Calculated properties

We ran Tersoff (force field) on WZ gallium(III) arsenide and found that its mean atomic volume is 22.6 Å³/atom. Measurements on GaAs (F-43m) find a volume of 22.59 Å³/atom (diffraction). We ran SevenNet-0+D3(BJ) (machine-learned potential) on an isolated sheet of orthorhombic antimony triselenide [Pnma, orthorhombic] (2 layers thick) and found that its cleavage energy E_cl is 0.50 J/m².